Compound; Symmetry; System; Method; Remark; Result; experiment
hexagonal tungsten diselenide; P-6m2; (0001) biaxial strain, ε = +3%; GFN1-xTB (tight binding); doubtful: it relaxed to a cell whose proportions differ from the given one's by over 8%; "orientationally averaged effective hole mass (harmonic average) 0.694 m0; strain energy per atom 20.29 meV/atom; mean in-plane stress σ∥ (positive = tensile) 5.306 GPa"; WSe2 (monolayer, P63/mmc): hole mass = 0.45 m_e (monolayer, temperature dependence of Shubnikov-de Haas oscillation amplitude)
tetragonal SrHfO3; I4/mcm; +0.75% uniaxial strain along [110]; DFT-LDA; doubtful; orientationally averaged effective hole mass (harmonic average) 2.463 m0; -